compound; space group; case; method; remark; result; experiment
titanium nitride; -; -; MS2; -; mean atomic volume 9.5 A^3/atom; volume = 9.51 Å³/atom (diffraction)
indium nitride; -; -1.5% (10-10) biaxial strain; PBE; -; minimum optical phonon frequency ω_min at the Γ point (imaginary modes negative) 82.73 cm^-1; -
AgCrSSe; R3m, #160; fixed NaCrSSe cell; PBE; -; maximum site-projected spin moment 3.000 μB; -
CsCl-type RuSi; Pm-3m; -; PBEsol; without LO-TO splitting; highest phonon wavenumber at q = 0 (without LO–TO splitting) 241 cm^-1; -
WMoS3Se; P3m1; -; HSE06@PBE; -; calculated band-gap energy 1.12 eV; -
Ti6CoAs4; C2/m, #12; -; PBE; -; magnetic moment per atom 0.00 μB per atom; -
TiPtPd2Ge2; P2/m, #10; -; PET-OMAD-S (machine-learned potential); -; minimum optical phonon frequency ω_min at the Γ point (imaginary modes negative) 36.57 cm^-1; -
BaCaHf2O6; Amm2; -; PBEsol; doubtful: two programs disagree under PBEsol; mh* (harmonic average over directions) 1.860 m₀; -
RuRh; R-3m; -2.25% biaxial strain in the (11-20) plane; PBE; doubtful: the average over energy may be far from the value at the Fermi level itself, and can even change the other way; near-Fermi-level density of states (DOS, window half-width ≈ 0.2 eV) 1.045 states/eV per atom; -
C14 Laves phase NbFe2; -; -3% (0001) biaxial strain; TPSS; doubtful; "near-Fermi-level density of states (DOS, window half-width ≈ 0.4 eV) 1.136 states/eV per atom; near-EF spin polarization 9.74 %; maximum site-projected spin moment 1.211 μB"; -
μ-Ta7Fe6; -; +0.8% (0001) biaxial strain; PBEsol; -; magnetic moment per atom 0.47 μB per atom; -
Hf2ZrGeO8; P2/m, #10; -0.5% (001) biaxial strain; PBEsol; -; mean atomic volume 11.7 A^3/atom; -
Ba3ZrPb2O9; P4/mmm, #123; -; LDA; doubtful: it includes the strain energy of another functional's geometry; formation energy -2.55 eV/atom; -
TaWSe4; -; ultrathin sheet; LDA; -; near-Fermi-level density of states (DOS, window half-width ≈ 0.2 eV) 0.567 states/eV per atom; -
ordered Si0.5Ge0.5; R-3m, #166; +1% (0001) biaxial strain; Tersoff (force field); -; minimum optical phonon frequency ω_min at the Γ point (imaginary modes negative) 123.1 cm^-1; -
boron nitride; Fmm2, #42; under biaxial strain of +1.5% in the (010) plane, other dimensions fixed; rev-vdW-DF2; without LO-TO splitting; highest phonon wavenumber at q = 0 (without LO–TO splitting) 1261 cm^-1; unstrained BN (hexagonal, AA' stacking, P63/mmc): highest zone-centre phonon = 1366 cm⁻¹ (Raman spectroscopy)